DFT results

When ScAlO3 (C2/m) is calculated with LDA (remark: doubtful: it includes the strain energy of another functional's geometry), the formation energy from the elements is -3.54 eV per atom.
When La<sub>2</sub>CdSi (Amm2) is calculated with PBE+D3(BJ) (remark: doubtful: it includes the strain energy of another functional's geometry), the formation energy from the elements is -0.45 eV per atom.
When TiIrSi2 (Pmc21) is calculated with PET-OMat-S (machine-learned potential), the formation energy from the elements is -0.51 eV per atom.
We ran PBEsol on the (100) surface of Nb3MoCN2 (I4mm) (10.9 Å film) and found that its surface energy is 1.69 J/m2.
We ran r2SCAN+rVV10 on cobalt substituting for iridium (Co<sub>Ir</sub>) in Ti<sub>2</sub>Ru<sub>2</sub>IrRhAl<sub>2</sub> (I4mm) (1 of 4 replaced) (remark: doubtful) and found that its electronic DOS in a window of about ±0.4 eV centered on the Fermi energy is 0.250 states/eV per atom.
We ran revPBE+D3(BJ) on SeS<sub>2</sub> (C2) and found that its orientationally averaged effective hole mass (harmonic average) is 0.388 m₀ and its alloy formation energy referenced to the P3221 phases of selenium and sulfur is 25.37 meV/atom.
We ran PBEsol on silicon substituting for antimony (Si<sub>Sb</sub>) (next to 3 B and 1 Ga) in GaBSb<sub>2</sub> (R3m) (1 of 14 replaced) and found that its a-axis lattice constant is 3.926 Å, its lattice constant c is 20.06 Å, its mean distance between the dopant and its 4 nearest neighbours is 2.221 Å and its volumetric strain based on volume per atom is -2.982 %.
In the lab, bulk WP (Pnma) shows a band gap of 0 eV (a metal, no gap). When a (100)-oriented surface of WP (I4<sub>1</sub>md) (4.8 Å thick) is calculated with PBEsol, the theoretical E<sub>g</sub> is 0.00 eV.
We ran r2SCAN on a nanosheet of HfPtS<sub>2</sub>Se<sub>2</sub> (Pm) (2 layers thick) (remark: doubtful) and found that its ionization energy is 6.09 eV.
We ran r2SCAN on AlBP2 (P-4m2) (remark: doubtful: it includes the strain energy of another functional's geometry) and found that its excess enthalpy over a mechanical mixture of F-43m AlP and F-43m BP is 276.8 meV/atom.
As measured, bulk SnO2 (phase not stated) has a band gap of 3.6 eV (bulk, approximate). When the (100) surface of SnO2 (I-4) (10.0 Å film) is calculated with HSE06@PBE, the theoretical E<sub>g</sub> is 3.39 eV.
When a neutral tellurium vacancy (V<sub>Te</sub>) in PbSnSeTe (R3m) (simulation box of 28 atoms) is calculated with HSE06@PBE, the net magnetic moment of the simulation cell (spin only) is 0.000 μB and the largest local spin magnetic moment μ<sub>spin</sub> is 0.000 μB.
When a neutral Si-on-C antisite (next to 4 Si) in WSiC2 (P3m1) (32-atom cell, from the pure elements) is calculated with vdW-DF-C09 (remark: doubtful: it includes the strain energy of another functional's geometry), the energy of formation is 3.36 eV.
When a nanosheet of Na<sub>2</sub>ReI<sub>6</sub> (R-3) (1 layer thick) is calculated with rev-vdW-DF2, the formation energy from the elements is -0.73 eV per atom.
We ran PBE+D3(BJ) on a nanosheet of WSSe (P-3m1) (4 layers thick) and found that its ionization energy is 5.15 eV.
When SbNbN<sub>2</sub>Cl<sub>2</sub> (R3m) is calculated with PBE+D3(BJ), the cell volume per atom is 17.3 Å³/atom.